V13CaO18 (P1, triclinic)
functional: r2SCAN+U
volume: 10.7 Å³ per atom

HfAgRbSe3 (P2_1/m, monoclinic)
functional: r2SCAN+rVV10
volume: 26.5 Å³ per atom

HfSiTe (P4/nmm)
functional: r2SCAN+rVV10
volume: 22.1 Å³ per atom
experimental value: volume = 21.84 Å³/atom (diffraction)

Ni2AlP (P21/c)
functional: r²SCAN
volume: 12.2 Å³ per atom

ZnBaAsF (P4/nmm, tetragonal)
functional: r2SCAN+rVV10
volume: 21.0 Å³ per atom

Cu3BaGe2 (P6/mmm, hexagonal)
functional: r²SCAN
volume: 18.6 Å³ per atom

ZnNa4P2 (R-3m, rhombohedral)
functional: r2SCAN+rVV10
volume: 24.5 Å³ per atom

Ga4TeSe3 (P63mc)
functional: r2SCAN+rVV10
volume: 25.9 Å³ per atom